Calculations on CdMg3S2Se2 (Cm) (SL with (m, n) = (1, 1)) with PET-MAD-S 1.6+D3(BJ) (machine-learned potential) yield a bulk modulus of 55 GPa. With rev-vdW-DF2, we obtain for a sheet of PTe2Ti2 (parallel-stacked bilayer, Te on top of P) a workfunction of 5.14 eV. Calculations on a sheet of Te2W (bilayer, parallel stacking, Te above a hollow site) with TPSS yield a computed band gap of 1.06 eV. Calculations on a sheet of AsSbSe2Te with PBE+D3(BJ) yield a computed minimum direct energy gap of 0.905 eV. Calculations on paraelectric hexagonal MnO3Y (P63/mmc) with DFT (LDA) yield a volume of 11.8 Å³/atom. In experiments on MnO3Y (P63cm), the volume is 12.52 Å³/atom (200 K, diffraction). Calculations on BrCl2CsSn (P4/mmm) with revPBE (remark: doubtful: it includes the strain energy of another functional's geometry) yield a formation enthalpy of -1.35 eV per atom. With GLLB-SC, we obtain for AsGa4P2Sb (Cm) (SL with (m, n) = (1, 1)) a hole effective mass (harmonic mean over directions) of 0.172 m₀. Calculations on AsIn2Sb (P-4m2) with DFT-HSE06 yield a computed band gap of 0.00 eV. As measured, InAs0.50Sb0.50 (alloy, zinc blende, F-43m) has a band gap of 0.11 eV (film, 5 K, magneto-infrared transmission). Calculations on AgInTe2 (I-42d) with MACE-MPA-0 (machine-learned potential) yield a volume of 35.1 Å³/atom. Experiment gives it a volume of 33.02 Å³/atom (diffraction). With DFT-PBE, we obtain for W4SeTe7 (Pm) (remark: doubtful) an average electron effective mass of 0.46 m₀. With PBEsol+D3(BJ), we obtain for a sheet of GaInTe2 (double layer, 180° relative rotation, Te facing a hollow of the other layer) (remark: doubtful) an electron affinity χ of 3.91 eV. Calculations on a sheet of MoSSe (2L, θ = 180°, Se atop S) with PBE+D3(BJ) (remark: doubtful) yield an ionization potential of 5.97 eV. With DFT-HSE06, we obtain for BiRuO3 (R3c) a computed band gap of 0.00 eV. Calculations on AlAs2GaIn2P2 (Pm) (SL with (m, n) = (1, 1)) with RPBE yield a hole effective mass (harmonic mean over directions) of 0.107 m₀. Calculations on MoNb2S2Se6W (Pmm2) (SL with (m, n) = (1, 1)) with DFT-r2SCAN yield a near-Fermi-level density of states (DOS, window half-width ≈ 0.4 eV) of 0.410 states/eV per atom. With DFT-r2SCAN, we obtain for AlSe4V (P2/m) a near-Fermi-level density of states (DOS, window half-width ≈ 0.4 eV) of 0.425 states/eV per atom, a degree of spin polarisation around E_F of 41.07 % and a maximum atom-resolved spin moment of 0.878 μB. Calculations on AsOsP (P21212) (SL with (m, n) = (2, 2)) with DFT-PBEsol yield a bulk modulus of 205 GPa. Calculations on cubic AlP with MACE-MPA-0+D3(BJ) (machine-learned potential) yield a H_V (empirical estimate) of 6.601 GPa, a longitudinal wave velocity of the polycrystalline aggregate of 8.183 km/s, a transverse sound velocity v_t of the polycrystalline aggregate of 4.276 km/s and a Debye temperature from elastic constants of 523.6 K. In experiments on it, the microindentation hardness is 5.5 GPa and the Debye temperature is 687 K (300 K). Calculations on Ge2ScV (Pmn21) with DFT (LDA) (remark: doubtful: it includes the strain energy of another functional's geometry) yield a formation enthalpy of -0.51 eV per atom. With DFT-HSE06, we obtain for a sheet of InS (two layers, turned 180°, S over S) a computed band gap of 2.47 eV. With rVV10, we obtain for Pb2SSe (Pmn21) a formation enthalpy of -0.63 eV per atom. With DFT (LDA), we obtain for a sheet of SeTeZr a near-Fermi-level density of states (DOS, window half-width ≈ 0.2 eV) of 0.274 states/eV per atom. With rev-vdW-DF2, we obtain for WMoSe4 (P-6m2) a formation enthalpy of -0.64 eV per atom. Calculations on HfZrTaNbSe8 (Pm) (2 + 2 superlattice) with r2SCAN+D3(BJ) yield a crystallographic density D_x of 6.936 g/cc, an average nearest-neighbor distance ⟨d_NN⟩ of 2.615 Å, a lattice parameter a of 6.283 Å, a cell length b of 3.607 Å, a lattice constant c of 24.83 Å and a β (conventional cell) of 90.17 deg. With DFT-PBE, we obtain for PdPtSi2 (Pmc21) a formation enthalpy of -0.59 eV per atom. Calculations on PdPtBiSn (P3m1) (1 + 1 superlattice) with PET-OMAD-S (machine-learned potential) yield a bulk modulus of 113 GPa. Calculations on GeS2Se2Zn2 (Fmm2) (SL with (m, n) = (1, 1)) with HSE06@PBE yield a computed band gap of 2.82 eV. Calculations on BiNaSeTe (P3m1) (SL with (m, n) = (1, 1)) with DFT-HSE06 yield a computed band gap of 1.64 eV. With DFT (LDA), we obtain for a sheet of SeTeW (parallel-stacked bilayer, Te on top of W) a computed minimum direct energy gap of 0.847 eV. Calculations on a sheet of GeBi2SeTe3 with rVV10 (remark: doubtful) yield an electron affinity χ of 4.26 eV. With DFT-PBE, we obtain for rutile VO2 (P42/mnm) (remark: doubtful: it includes the strain energy of another functional's geometry) a formation enthalpy of -2.44 eV per atom. When VO2 (P42/mnm) is measured, the formation enthalpy is -713 kJ/mol (tetragonal). With DFT-PBEsol, we obtain for C2GeSn (P-4m2) a volume of 13.8 Å³/atom.